crystal & symmetry & method & volume per atom [Å³/atom] & measured \\
\hline
ReRaF$_6$ & R$\bar{3}$m & r2SCAN & 15.7 & - \\
Bi$_4$Ti$_2$Hf$_3$ & C2/m & r2SCAN & 23.2 & - \\
TcBaO$_4$Cl & C2/m & r2SCAN & 23.3 & - \\
Mo$_6$NaSe$_8$ & R$\bar{3}$ & r2SCAN & 21.4 & volume = 20.66 Å³/atom (300 K, diffraction) \\
Ga$_3$SrBa & Cmcm & r2SCAN & 29.8 & - \\
Cr$_5$B$_2$As & I4/mcm & r2SCAN & 10.9 & - \\
scheelite-type TcCsO$_4$ & - & r2SCAN & 21.3 & - \\
Mg$_{12}$Ca & I4/mmm & r2SCAN & 24.3 & - \\